[PBE] La2ScAlO6 in P4/mmm, No. 123: volume = 12.3 Å³ per atom
[PBEsol] MgAuGa in P-62m, +1% biaxial strain in the (11-20) plane: volume = 17.6 Å³ per atom [experiment: unstrained MgAuGa (P-62m): volume = 17.62 Å³/atom (296 K, diffraction)]
[PBEsol] FeTi2S4 in C2/m, +1% biaxial strain in the (001) plane: volume = 14.9 Å³ per atom
[r2SCAN+D3(BJ)] ScB2N3 in R32: volume = 11.3 Å³ per atom
[PET-OMAD-S (machine-learned potential)] diniobium pentoxide in Cmmm, No. 65, +2% uniaxial deformation along [001]: volume = 14.0 Å³ per atom [experiment: unstrained Nb2O5 (C2/c): volume = 11.91 Å³/atom (diffraction)]
[PBEsol+SOC] cubic Ag2O in Pn-3m: volume = 17.4 Å³ per atom [experiment: volume = 17.98 Å³/atom (diffraction)]
[PET-OMat-S (machine-learned potential)] Pb2MgMoO6 in I4/m, -3% biaxial strain in the (001) plane: volume = 12.6 Å³ per atom
[LDA] Al2Ga2P3As in Pm: volume = 20.6 Å³ per atom
[RPBE] Li2AgSn in Fm-3m, No. 225: volume = 18.1 Å³ per atom [experiment: volume = 17.68 Å³/atom (diffraction)]
[r2SCAN+rVV10] Ni2CuSn in F-43m, No. 216, pressurized to 4.5 GPa: volume = 12.6 Å³ per atom [experiment: Ni2CuSn (Fm-3m) at ambient pressure: volume = 13.05 Å³/atom (diffraction)]
[r²SCAN] ordered Hf0.5Ti0.5N in P-6m2, No. 187: volume = 10.6 Å³ per atom
[MACE-MPA-0 (machine-learned potential)] Si5CGe4 in R3m, No. 160, -1% uniaxial deformation along [0001]: volume = 19.5 Å³ per atom
[PBEsol] ordered CdS0.5Te0.5 in P3m1, No. 156: volume = 29.3 Å³ per atom
[PBEsol] TaWC in P3m1: volume = 12.9 Å³ per atom
[SevenNet-l3i5 (machine-learned potential)] Sr2ZrMnO6 in P4/mmm, No. 123 (remark: not the ground state): volume = 13.4 Å³ per atom
[r²SCAN] NaCl-type caesium bromide: volume = 49.0 Å³ per atom
[GFN1-xTB (tight binding)] AlB7N8 in Fmm2, No. 42, pressurized to 0.5 GPa: volume = 10.0 Å³ per atom
[r²SCAN] K2SnGeBr6 in Pm, No. 6: volume = 35.2 Å³ per atom
[PBE+D3(BJ)] ordered SnS1.25Se0.75 in Pm, No. 6, Pm ordered phase, 50% dissimilar pairs: volume = 23.8 Å³ per atom
[GFN1-xTB (tight binding)] rutile-type ruthenia: volume = 10.6 Å³ per atom [experiment: volume = 10.46 Å³/atom (diffraction)]
[SevenNet-0 (machine-learned potential)] Y4AlN5 in I4/mmm, No. 139: volume = 13.8 Å³ per atom
[PBE] rock-salt ZrC in Fm-3m: volume = 13.1 Å³ per atom [experiment: volume = 12.98 Å³/atom (298 K, diffraction)]
[rigid-ion Morse (force field)] Ca2MgZn3O6 in R3, No. 146, -3% (0001) biaxial strain: volume = 13.2 Å³ per atom
[PBE] Ho2MnCo2Al in Amm2: volume = 16.7 Å³ per atom
[MACE-MPA-0 (machine-learned potential)] silver tantalate in Cmcm, No. 63 (remark: doubtful: it relaxed to a cell whose proportions differ from the given one's by over 8%): volume = 18.4 Å³ per atom [experiment: AgTaO3 (R3c): volume = 12.10 Å³/atom (diffraction)]
[r²SCAN] TiRuNi2Si8 in P2/m, No. 10, pressurized to 4 GPa: volume = 13.9 Å³ per atom
[PBE+D3] AgCuO in Cmme, No. 67, +3.6% uniaxial deformation along [001]: volume = 15.6 Å³ per atom
[LDA] Nb2CN in R-3m, No. 166, +1.2% (0001) biaxial strain: volume = 10.7 Å³ per atom
[PBE] Nb5O12 in C2, No. 5, -0.8% (100) biaxial strain: volume = 16.8 Å³ per atom
[PET-MAD-S 1.6 (machine-learned potential)] Sc2GeHfO7 in Cm, -1% biaxial strain in the (001) plane: volume = 13.3 Å³ per atom
[SevenNet-l3i5 (machine-learned potential)] ThCr2B6 in Immm, No. 71: volume = 9.5 Å³ per atom [experiment: volume = 9.67 Å³/atom (diffraction)]
[PBE] ScNbC2 in R-3m, No. 166: volume = 11.7 Å³ per atom